DFT results

OsBe$_{3}$Mn$_{4}$Ti$_{8}$ in Pm-3m
functional: DFT-PBEsol
density of states within about 0.4 eV of the Fermi level: 0.739 states/eV per atom

Hf$_{3}$SSe$_{5}$ in Cm, nanosheet, 1-layer slab
functional: DFT-PBE
remark: doubtful: it includes the strain energy of another functional's geometry
energy of formation: -1.44 eV per atom

Li$_{4}$AgNa$_{3}$S$_{4}$ in P-43m
functional: SevenNet-0 (machine-learned potential)
shear modulus (Hill average): 12.03 GPa
Young's modulus (Hill average): 32.62 GPa
highest zone-centre vibration of the computed cell: 302.9 cm⁻¹
energy of mixing from NaLiS and AgLiS in the F-43m structure: -7.637 meV/atom
Poisson's ratio (Hill average): 0.356
longitudinal speed of sound in a polycrystal: 4.781 km/s

In5AlP4As2 in P3m1, Sn substituting for As (next to 4 In), 1 in 8
functional: DFT-r2SCAN
remark: doubtful: the moment doesn't fit the electron count, so bands are partly filled on this k-mesh
calculated gap between filled and empty levels: 0.000 eV

FeNi in R-3m
functional: DFT (LDA)
net moment: 1.57 μB per atom
experiment: FeNi (alloy, Fm-3m): saturation moment per atom 1.64 μB (magnetic induction)

W2MoSi6 in C222, V substituting for Mo, 1 in 4
functional: revTPSS
remark: doubtful: it includes the strain energy of another functional's geometry
substitution energy: -0.28 eV

Mg$_{6}$Te$_{5}$Se in P31m
functional: MACE-MPA-0 (machine-learned potential)
energy of formation: -0.96 eV per atom

Ni$_{3}$Co$_{2}$Fe(1 1 0) surface in P4mm, 6.9 Å slab
functional: DFT-PBEsol
mean distance to the nearest neighbour: 2.388 Å
distance between the film's outermost nuclei: 5.310 Å
shortest distance between two atoms: 2.356 Å

magnesium monoxide in P4$_{2}$/mnm, H$_{\mathrm{i}}^{0}$, 32-atom host supercell, Mg-rich regime
functional: LAK
remark: doubtful: it includes the strain energy of another functional's geometry
defect formation energy: 3.18 eV

BiSnSbTe$_{4}$ in R3m
functional: rev-vdW-DF2
remark: doubtful: the gap is so narrow that the bands may be inverted
mean electron mass: 0.11 electron masses

SnLiNa$_{2}$(10-10) surface in P6$_{3}$/mmc, 8.7 Å slab
functional: DFT-PBE
calculated band gap: 0.00 eV

InGa2PSbAs in P1
functional: DFT (LDA)
volume: 24.8 Å³ per atom

Ge4Te3S in R3m
functional: DFT-PBEsol
bulk modulus: 45 GPa

Sc$_{2}$Sb$_{2}$SeTe$_{5}$(0 1 0) surface in Cm, 6.0 Å slab
functional: DFT-PBE
calculated band gap: 0.38 eV

Sn$_{2}$S$_{3}$Se in Cm, V$_{\mathrm{Se}}^{0}$ (site 2 of 2), 24 atoms/cell
functional: HSE06@PBE
calculated widest gap near the Fermi level: 1.207 eV
calculated gap between filled and empty levels: 1.207 eV

VS$_{2}$O$_{8}$ in R3, F$_{\mathrm{O}}$ (site 8 of 8), substituted fraction x = 1/24
functional: r2SCAN+D3(BJ)
net spin moment of the cell: 4 μB
largest spin moment on one atom: 1.445 μB

PtSiS in P2$_{1}$3, V$_{\mathrm{Pt}}^{0}$, 24 atoms/cell
functional: DFT-PBEsol
remark: doubtful
calculated widest gap near the Fermi level: 0.354 eV

half-Heusler PdScSb, Sr$_{\mathrm{Sc}}$, substituted fraction x = 1/8
functional: DFT-r2SCAN
lattice constant a: 6.407 Å
mean distance from the doped site to its 4 nearest neighbours: 2.905 Å
change in volume per atom: 3.109 %

NiPd$_{2}$RuGe$_{2}$(0 0 1) surface in P-4m2, 19.5 Å slab
functional: DFT-PBE
work function: 4.64 eV

A15 triniobium aluminide in Pm-3n, V$_{\mathrm{Nb}}^{0}$, 32-atom host supercell, Al-rich regime
functional: PET-OMat-S (machine-learned potential)
defect formation energy: 2.09 eV

Al$_{5}$V$_{2}$(1 0 0) surface in P4/mbm, 13.4 Å slab
functional: WC
remark: doubtful: it includes the strain energy of another functional's geometry
surface energy: 2.10 J/m²

hcp elemental lithium(0001) surface in P6$_{3}$/mmc, 12.7 Å slab
functional: DFT-PBEsol
density of states within about 0.2 eV of the Fermi level: 0.521 states/eV per atom

SiGeO$_{4}$ in I4$_{1}$md
functional: DFT-PBE
calculated band gap: 3.18 eV

antifluorite Mg2Sn in Fm-3m, (111) surface, 15.6 Å film
functional: DFT-r2SCAN
electron affinity: 2.88 eV

CuAgClBr in P3m1
functional: DFT (LDA)
remark: doubtful: the gap is so narrow that the bands may be inverted
mean electron mass: 0.12 electron masses

LiCsH$_{2}$O$_{2}$ in Pm
functional: DFT-PBEsol
lattice constant a: 4.775 Å
lattice constant b: 3.695 Å
lattice constant c: 5.159 Å
density: 3.178 g/cm³
mean distance to the nearest neighbour: 1.448 Å
mean distance from Li to its 3 nearest neighbours: 1.919 Å

Hg$_{2}$Cd$_{3}$Se$_{2}$Te$_{3}$ in R3m
functional: DFT-r2SCAN
energy of formation: -0.44 eV per atom

FeNiSi2 in P21, (100) surface, 13.4 Å film
functional: PET-OMat-S (machine-learned potential)
surface energy: 1.56 J/m²

MoVS4 in P-6m2, W substituting for Mo, 1 in 4
functional: PBE+D3(BJ)
substitution energy: 0.16 eV

SnCuO$_{2}$ in P4mm, Au$_{\mathrm{Cu}}$, substituted fraction x = 1/8
functional: PBE+D3(BJ)
substitution energy: 1.39 eV

GeSi2N4 in P21/m, (010) surface, 5.9 Å film
functional: DFT-PBEsol
mean distance to the nearest neighbour: 1.699 Å
distance between the film's outermost nuclei: 4.979 Å
shortest distance between two atoms: 1.619 Å

NiLiSSe(11-20) surface in P3m1, 3.5 Å slab
functional: DFT-PBEsol
mean distance to the nearest neighbour: 2.269 Å
distance between the film's outermost nuclei: 2.440 Å
shortest distance between two atoms: 2.141 Å